Simulation summary

## MoWSe$_4$ [Pmma]
HSE06+D3 results
computed minimum direct band gap: 1.82 eV
computed band gap with SOC: 1.25 eV
ρ$_{calc}$: 8.59 g/cm³
energy above the convex hull of competing phases: 13 meV per atom
experimental value: Mo0.5W0.5Se2 (monolayer, P63/mmc): optical gap = 1.57 eV (monolayer, 300 K, photoluminescence); MoWSe4 (alloy, P63/mmc): smallest direct gap = 1.6 eV (80 K, reflectance)

## ZnO [P3m1]
NEVPT2 results
E(³T_2) of Ni²⁺: 0.85 eV
d–d excitation energy to the ³T_1(F) state of nickel(II): 1.45 eV
ligand-field excitation energy to the ³T_1(P) state of nickel(II): 3.09 eV

## PdPbSi [P213], (110) surface
RPBE results
RPBE ΔE$_{ads}$(*H): -0.15 eV

## wurtzite MgTe
HSE06+D3 results
computed bandgap energy: 3.57 eV
experimental value: band gap = 3.49 eV (β, wurtzite, direct)